Calculated properties

| Crystal | Symmetry | System | Theory | Remark | Result | observed |
|---|---|---|---|---|---|---|
| Al$_{2}$NiPt (100) surface | P2$_{1}$ | 14.2-Å-thick slab | DFT (PBEsol) | - | surface energy 1.8 J/m² | - |
| Co$_{2}$Fe$_{3}$Ti (100) surface | Cmmm | 4.0-Å-thick slab | DFT (PBE) | doubtful | electronic density of states near the Fermi level (within about 0.2 eV) 1.018 states/eV per atom; spin polarization ratio near the Fermi energy -47.53 %; largest atomic spin magnetic moment 2.616 Bohr magnetons | - |
| CuPt-ordered In$_{0.5}$Al$_{0.5}$P (11$\bar{2}$0) surface | R3m | 8.0-Å-thick slab | HSE06@PBE | - | calculated minimum direct energy gap 2.456 eV | In0.5Al0.5P (alloy, F-43m): smallest direct gap = 2.61 eV (film, 6e+17 carriers per cm³, p-type cladding layer in laser structure, photoreflectance) |
| Ge$_{3}$N$_{4}$ | - | (0001)-oriented film, around 8 Å in thickness | DFT (PBE) | - | calculated energy gap 0.7 eV | - |
| Pt$_{3}$Se$_{5}$Te | P3m1 | P$_{Se}$ (site 3 of 5), 5% P doping | r2SCAN+D3(BJ) | doubtful: the average over energy may be far from the value at the Fermi level itself, and can even change the other way | electronic density of states near the Fermi level (within about 0.4 eV) 0.223 states/eV per atom | - |
| vacancy-ordered double perovskite Cl$_{6}$Cs$_{2}$Sn | - | - | r2SCAN meta-GGA | - | enthalpy of formation -1.8 eV atom⁻¹ | - |
| Al$_{2}$CoRu | P4/mmm | - | DFT (PBEsol) | - | enthalpy of formation -0.6 eV atom⁻¹ | - |
| tetragonal Si$_{2}$W | - | Mo$_{W}$, biaxial ε$_{∥}$ = -3.6% on (001), doping level 1/9 | DFT-LDA | - | electronic density of states near the Fermi level (within about 0.4 eV) 0.156 states/eV per atom | - |
| GeNi | Pmmn | - | r2SCAN meta-GGA | doubtful: it includes the strain energy of another functional's geometry | enthalpy of formation -0.2 eV atom⁻¹ | - |
| Y2HfTiO7 | Cm | neutral Li interstitial, 33-atom cell | DFT (PBEsol) | - | maximum host-atom displacement 0.232 angstrom | - |
| GeNiPd (100) surface | Pmn2$_{1}$ | 5.8-Å-thick slab | DFT (PBEsol) | - | surface energy 1.6 J/m² | - |
| CaIrO3-type F$_{3}$MgNa | - | - | DFT (PBEsol) | doubtful | directional harmonic mean hole mass ⟨1/m$_{h}$*⟩⁻¹ 2.142 m_0 | - |
| CuGeHf | I4/mmm | - | PET-OMat-S (machine-learned potential) | - | atomic volume 16 Å³/atom | - |
| ε-Au$_{3}$In | - | - | DFT (PBEsol) | - | enthalpy of formation -0.1 eV atom⁻¹ | - |
| BrCaPSr (110) surface | P4/mmm | 12.3-Å-thick slab | r2SCAN meta-GGA | doubtful: it includes the strain energy of another functional's geometry | surface energy 0.3 J/m² | - |
| ordered Ge$_{0.9}$Sn$_{0.05}$Si$_{0.05}$ | Cm | - | DFT-LDA | - | density ρ 5.319 g/cm³; mean nearest-neighbour distance 2.432 angstrom; cell length a 32.69 angstrom; lattice constant b 4.018 angstrom; unit cell dimension c 6.932 angstrom; conventional unit cell angle β 94.22 degrees | - |
| ordered In$_{0.5}$Ga$_{0.5}$S | P$\bar{3}$m1 | free-standing 2D crystal, thickness of 3 layers | DFT-LDA | - | m$_{e}$* 0.18 m_0 | - |
| ordered W$_{0.25}$Mo$_{0.75}$S$_{2}$ | Pmm2 | Se$_{S}$ (site 4 of 4), substitution level 1/16 | r2SCAN+D3(BJ) | - | ΔE$_{sub}$ 0.5 eV | - |
| AlGaO$_{3}$ (11$\bar{2}$0) surface | R3c | 7.3-Å-thick slab | DFT (PBE) | doubtful: it includes the strain energy of another functional's geometry | surface energy 1.6 J/m² | - |
| ordered FeS$_{0.5}$Te$_{0.5}$ | P2$_{1}$/m | - | DFT-LDA | - | magnetization M 0.3 μ_B/atom | - |
| Sb$_{2}$Ti | I4/mcm | - | DFT (PBEsol) | - | atomic volume 21 Å³/atom | volume = 21.42 Å³/atom (293 K, diffraction) |
| CSZr$_{2}$ MAX phase | - | N$_{C}$, substitution level 1/8 | DFT (PBEsol) | - | electronic density of states near the Fermi level (within about 0.4 eV) 0.237 states/eV per atom | - |
| S$_{3}$SeTaW | P3m1 | Te$_{Se}$ (next to 3 W), substitution level 1/6 | rev-vdW-DF2 | - | electronic density of states near the Fermi level (within about 0.4 eV) 0.352 states/eV per atom | - |
| GePt$_{2}$SiTi$_{2}$ | R3m | - | DFT (PBEsol) | - | cell length a 4.153 angstrom; unit cell dimension c 20.37 angstrom | - |